{"compound": "anti-CdI2-type Ti2O", "system": "F_O, 1 in 9", "method": "DFT-HSE06", "density of states within about 0.4 eV of the Fermi energy [states/eV per atom]": 0.289}
{"compound": "CuGePSe", "space_group": "R3m, no. 160", "system": "P_Se⁰, 28-atom cell", "method": "DFT-PBEsol", "density of states within about 0.4 eV of the Fermi energy [states/eV per atom]": 0.235}
{"compound": "Ti2TaGe6", "space_group": "C222, no. 21", "method": "DFT-PBEsol", "density of states within about 0.4 eV of the Fermi energy [states/eV per atom]": 0.345}
{"compound": "BiSeI", "space_group": "P21/m, no. 11", "system": "freestanding sheet, 3 layers", "method": "PBEsol+D3(BJ)", "CBM depth below vacuum [eV]": 4.72, "lab value": "BiSeI (Pnma): electron affinity 4.1 eV (film, UPS ionisation energy minus the measured optical gap)"}